Calculations on awaruite (FeNi3) with BLYP yield a magnetic moment per atom of 1.20 μ_B/atom. When it is measured, the saturation moment per atom is 1.2 μB (Cu3Au type, ordered, approximate).
Calculations on FeGe(OH)6 (P1) with revPBE yield a magnetic moment per atom of 0.29 μ_B/atom.
With LDA, we obtain for C15 GdIr2 a magnetic moment per atom of 2.34 μ_B/atom. In the lab, GdIr2 (Fd-3m) shows a net moment of 2.33 μB/atom (roughly, by magnetic measurements).
Calculations on α-Co (P63/mmc) with PBE+D3 yield a magnetic moment per atom of 1.59 μ_B/atom. Experiment gives it a saturation moment per atom of 1.72 μB (extrapolated to 0 K).
With B3LYP, we obtain for delafossite CuFeO2 (remark: in its own antiferromagnetic order) a magnetic moment per atom of 0.00 μ_B/atom. Measurements on CuFeO2 (R-3m) find a saturation moment per atom of 1.25 μB (delafossite, rhombohedral, powder, in a saturating field, 8 K, pulsed-field magnetization).
With HSEsol, we obtain for calcite-type VBO3 (R-3c) a magnetic moment per atom of 0.40 μ_B/atom. In the lab, it shows a net moment of 0.362 μB/atom (from static magnetisation).
With rVV10, we obtain for nine-layer rhombohedral BaRuO3 (remark: in its own antiferromagnetic order) a magnetic moment per atom of 0.00 μ_B/atom. In experiments on BaRuO3 (3C cubic perovskite, Pm-3m), the saturation moment per atom is 0.16 μB.
With BEEF-vdW, we obtain for FeV2O4 (Fd-3m) a magnetic moment per atom of 0.00 μ_B/atom. Experimentally, it has a saturation moment per atom of 0.151 μB (spinel, 4 K).
With revTPSS, we obtain for CuCd(SeO3)2 (P21/c) (remark: in its own antiferromagnetic order) a magnetic moment per atom of 0.00 μ_B/atom.
With r2SCAN+rVV10, we obtain for CaTi2O4-type MgCr2O4 (remark: in its own antiferromagnetic order) a magnetic moment per atom of 0.00 μ_B/atom.
Calculations on CePt (Cmcm) with rVV10 yield a magnetic moment per atom of 0.37 μ_B/atom.
With LAK, we obtain for TbMnO3 (Pnma) (remark: 4f moments left out) a magnetic moment per atom of 0.80 μ_B/atom.